Computed values

crystal; space group; system; measured; method; remark; result
(10-10)-oriented ZnO surface; -; 8.4 Å film; electron affinity = 4.6 eV (single crystal, (10-10) face, sputtered and annealed, extrapolated to time zero after annealing, ARUPS); HSE06@PBE; -; E_vac − E_CBM 4.7 eV
(100)-oriented TiGeO4 surface; Pmn2_1, no. 31; 8.7 Å film; -; PBEsol; -; ionization energy 6.5 eV
3R-MoSe2; -; -; MoSe2 (3-layer polytype, R3m): optical gap = 1.51 eV (nanostructure, 2 layers, photoluminescence); HSEsol; -; "calculated largest spacing between adjacent energy levels near the Fermi level 1.330 eV; calculated HOMO-LUMO energy gap ΔEHL 1.330 eV"
HfTiSi4; F222, no. 22; Ta at the Hf position (Ta_Hf), 1 in 6; -; r²SCAN; doubtful: it includes the strain energy of another functional's geometry; substitution energy -0.1 eV
(11-20)-oriented Al2CTe surface; R3m, no. 160; 10.8 Å film; -; r²SCAN+SOC; doubtful: it includes the strain energy of another functional's geometry; surface energy γ 0.4 J m-2
hexagonal Na3Bi; P6_3/mmc, no. 194; neutral vacancy on the Bi sublattice (V_Bi), 24-atom cell, Bi-rich; -; r²SCAN; -; ΔEf 1.9 eV
Ge4S2SeTe; Cm, no. 8; 2D sheet, 1 layer; -; HSE06@PBE; -; calculated smallest direct gap 1.423 eV
Ni4GeSi3; Pm, no. 6; -; -; PBE; -; mean density of states in a window of roughly ±0.4 eV centred on EF 0.304 states/eV per atom